First-principles data

crystal  space group  functional  remark  heat of formation [eV atom⁻¹]  lab value
Na2AgRhCl6  R3  GGA-PBEsol  -  -1.11  -
In3Al2P3As2  R3m  r2SCAN+D3(BJ)  -  -0.45  -
TiCuAg  I4mm  r²SCAN  -  0.01  -
Ga2TeS2  I4_1md  WC  doubtful: it includes the strain energy of another functional's geometry  -0.56  -
In2PbF4  I4/mmm  r2SCAN+rVV10  -  -2.16  -
Ca2PtAu  P4/mmm  r²SCAN  -  -0.89  -
WSnS2Se2  P-3m1  LDA  doubtful: it includes the strain energy of another functional's geometry  -0.37  -
Hf2Si  I4/mcm  OFR2  -  -0.75  formation enthalpy -190 kJ/mol, or -0.65 eV/atom (298 K)
PdSn2  Pnnm  r²SCAN  -  -0.30  PdSn2 (I41/acd): formation enthalpy -150 kJ/mol (at 300 K, by direct drop calorimetry)
Na4SrAs2  R-3m  r²SCAN  -  -0.74  -
HgSn2ZnSe4  C2/m  SevenNet-l3i5 (machine-learned potential)  doubtful: it relaxed to a cell whose proportions differ from the given one's by over 8%  -0.33  -
Hf3ZrN4  Pmmm  AM05  -  -2.04  -